Within HSE03, substitutional Cs on the K site in K₂PtF₆ (P-3m1) (1 of 12 replaced) is found to have a calculated widest gap near the Fermi level of 4.376 eV and a calculated gap between filled and empty levels of 4.376 eV.
Within PW91, ScIrSi₃(100) surface (I4mm) (4.1 Å thick layer) is found to have a density of states within about 0.2 eV of the Fermi level of 0.585 states/eV per atom.
α-Sr₂VO₄(001) surface (I4/mmm) (12.6 Å thick layer) was studied in PBEsol, where its net moment equals 0.10 μB/atom.
Within PBE+D3(BJ), a 2D form of MoSeTe (Pm) (1 layer thick) (remark: doubtful) is found to have an electron affinity of 4.74 eV.
A 2D form of TaPtS₃Se (Pm) (number of layers: 2) was studied in PBE+D3(BJ) (remark: doubtful), where its work function equals 4.95 eV.
Within PBEsol, the (001) surface of SnSTe (F-43m) (11.3 Å film) is found to have a work function of 5.04 eV.
ScAl2N3 (Cm) was studied in LDA, where its density equals 3.444 g/cm³, its mean distance to the nearest neighbour equals 1.905 Å, its lattice constant a equals 11.47 Å, its lattice constant b equals 3.216 Å, its lattice constant c equals 7.523 Å and its β of the conventional cell equals 101.5 °.
Within PBEsol, substitutional Nb on the Zr site (site 2 of 2) in HfZrH₄ (Imma) (1 of 4 replaced) is found to have a substitution energy of 1.22 eV.
W₅Mo₂ (I4/mmm) was studied in SevenNet-l3i5 (machine-learned potential), where its bulk modulus equals 304 GPa.
When Te (P3121) is measured, the work function is 4.7 eV (contact potential). Within PBEsol+SOC, t-Te(0001) surface (21.8 Å thick layer) is found to have a work function of 4.78 eV.
FeB-type TiB(001) surface (4.5 Å thick layer) was studied in r2SCAN, where its density of states within about 0.2 eV of the Fermi level equals 0.873 states/eV per atom.
In the lab, bulk TiH2 (Fm-3m) shows a band gap of 0 eV (metallic, no gap). The (111) surface of δ-TiH2 (Fm-3m) (7.7 Å film) was studied in LDA, where its calculated band gap equals 0.00 eV.
Within PBE, a neutral In antisite on the Bi site in a sheet of BiInSe₃ (cell size N_atoms = 35) (remark: doubtful) is found to have an ionization energy of 5.77 eV.
A 2D form of claudetite (As₂O₃) (P2₁/c) (number of layers: 2) was studied in PBE+D3(BJ), where its mean distance to the nearest neighbour equals 1.819 Å, its height between the outermost atoms equals 10.48 Å and its mean spacing of the layers equals 6.510 Å.
Ca₂NCl (P-3m1) was studied in HSE06@PBE, where its calculated smallest direct gap equals 3.512 eV.
Ba₂SrHfTi₂O₉ (P3m1) was studied in r2SCAN, where its calculated band gap equals 2.58 eV.
Substitutional O on the H site (site 3 of 3) in Li₂BaSrH₆ (P4/mmm) (doped with 8.33% oxygen) was studied in PBE (remark: doubtful), where its net spin moment of the cell equals 0.497 μB and its largest spin moment on one atom equals 0.178 μB.
ZnGeO₂ (Pm) was studied in PBEsol, where its energy of formation equals -1.22 eV/atom.
GaAl₂As₂P(11-20) surface (P3m1) (5.9 Å thick layer) was studied in r2SCAN, where its mean distance to the nearest neighbour equals 2.387 Å, its distance between the film's outermost nuclei equals 4.491 Å and its shortest distance between two atoms equals 2.316 Å.
AlGa₂B₃N₆(010) surface (Cm) (8.6 Å thick layer) was studied in HSE03 (remark: doubtful: the cells may differ in a second way, such as a distortion that only some of them made, so their differences needn't come from the stated change), where its ionization energy equals 5.87 eV.
Substitutional Ga on the Al site (site 2 of 2) in In₄Al₂N₅P (Cm) (1 of 4 replaced) was studied in PBEsol, where its substitution energy equals 1.37 eV.
In₂AlPAs₂(010) surface (Cm) (6.3 Å thick layer) was studied in PBE, where its electron affinity equals 4.58 eV.
Experimentally, TiO2 (phase not stated) has an ionisation energy of 7.3 eV. TiO₂(10-11) surface (P3₂21) (3.9 Å thick layer) was studied in HSE06, where its ionization energy equals 8.52 eV.
Within PET-OMAD-S (machine-learned potential), Ga₃PAsSb (P3m1) is found to have a volume of 23.6 Å³/atom.
Within LDA (VWN), InGaS₂ (R3m) is found to have a calculated band gap of 0.70 eV.
Within PBEsol, a (110) slab of sinoite (Si₂N₂O) (14.1 Å thick layer) is found to have a surface energy of 1.93 J/m2.
HfTi₂Nb₃CN₅ (Cm) was studied in PW91, where its density of states within about 0.4 eV of the Fermi level equals 0.406 states/eV per atom.
Substitutional Sn on the Si site in Nb₄FeSi (P4/mcc) (1 of 4 replaced) was studied in PBE, where its substitution energy equals 2.14 eV.
Within PBE, Ga₂NAs(11-20) surface (R3m) (7.3 Å thick layer) is found to have a calculated band gap of 0.47 eV.
PtPdAuIn(110) surface (Pmm2) (9.5 Å thick layer) was studied in PBE, where its work function equals 4.82 eV.
HfTi₃N₄ (Pm-3m) was studied in LDA (remark: doubtful: it includes the strain energy of another functional's geometry), where its energy of mixing from HfN and TiN in the Fm-3m structure equals 34.12 meV/atom.
As measured, ZrO2 (monoclinic, P21/c) has a mean surface energy of 2.9 J/m² (surface enthalpy, hydrated surface, averaged over facets, calorimetry on nanoparticles). Within MACE-MPA-0 (machine-learned potential), a (010) slab of baddeleyite (ZrO₂) (7.9 Å thick layer) is found to have a surface energy of 2.15 J/m2.